DFT results

Formula	Space group	System	Method	Remark	Atomic volume [Å³/atom]	observed
PbSi4C3Ge2	R3m	at 6 GPa	GFN1-xTB (tight binding)	-	15	-
Sc2TiSiO7	Cm	-2.4% biaxial strain in the (001) plane	rigid-ion Morse (force field)	-	12	-
ilmenite CdTiO3	-	-	PET-OMAD-S+D3(BJ) (machine-learned potential)	-	11	volume 11.85 Å³/atom (diffraction)
Li2O	Fm-3m	-2% biaxial strain in the (111) plane	PET-MAD-S 1.6 (machine-learned potential)	-	8	unstrained Li2O (Fm-3m): volume 8.26 Å³/atom (diffraction)
SrNbAsO6	P312	-	DFT-PBE	-	14	-
Na6AsPSe8	P-4	-1.5% biaxial strain in the (001) plane	MACE-MPA-0 (machine-learned potential)	doubtful	25	-
Al6P5N	P31m	-	DFT-PBEsol	-	18	-
CdInGaO4	Imma	-0.75% biaxial strain in the (100) plane	DFT-PBE	-	13	-